Simulation summary

LaNbO₆Ti (P3) by DFT (r2SCAN) → mean atomic volume 13.5 Å³/atom
Ag₂HgI₄ (P-4m2) by r2SCAN+rVV10 → mean atomic volume 35.1 Å³/atom [experiment: Ag2HgI4 (I-4): volume = 36.01 Å³/atom (diffraction)]
Ra2LaTaO6 (C2/m), temperature: 300 by DFT (r2SCAN) → κ_L along the highest-κ direction at 300 K (r2SCAN, BTE) 1.15 W/m-K, directionally averaged lattice thermal conductivity κ_l at 300 K for a monoisotopic composition (Peierls–Boltzmann equation, r2SCAN) 1.13 W/m-K, τ_4ph⁻¹/τ_tot⁻¹ for heat-carrying modes (r2SCAN-BTE, T = 300 K) 26 %, thermal-conductivity-weighted median phonon mean free path at 300 K from r2SCAN BTE calculations 1.2 nm
CdInNa₂Pd₄ (P4/mmm) by DFT (r2SCAN) → ΔE_f -0.34 eV per atom
BaBiRa (I4/mmm) by r2SCAN+rVV10 → ΔE_f -0.95 eV per atom
Sc2TaWC4 (R-3m) by DFT (r2SCAN) → net magnetic moment μ 0.00 μ_B/atom
NPRuTh (P4/nmm) by PET-MAD, Reuss's bound at 300 K (on a structure that the potential relaxed and DFT didn't) → Reuss-averaged bulk modulus B_R at 300 K (ML potential) 101 GPa
O₅TeTlV (Cc) by DFT (r2SCAN) → computed band-gap energy 2.80 eV
Br₆Hg₃Te₂Zr (P2₁/c) by r2SCAN+rVV10 → mean atomic volume 31.8 Å³/atom
N₂ScZr (P4/mmm) by DFT (r2SCAN) → ΔE_f -2.10 eV per atom
CrRbSe₂ (R-3m) by r2SCAN+rVV10 → ΔE_f -1.10 eV per atom
CuF₆Rb (R-3) by DFT (r2SCAN) → highest Γ-point phonon frequency without LO–TO splitting 658 1/cm, frequency ω of the phonon with the highest Raman intensity 563 1/cm, Raman efficiency of the most intense line above 50 cm⁻¹ 2243.0 10⁻⁹ per cm and steradian, total Raman efficiency S_tot for shifts above 50 cm⁻¹ without LO lines 4493.3 10⁻⁹ per cm and steradian, Raman peak area ratio A_strongest/A_total for non-LO modes above 50 cm⁻¹ 50 %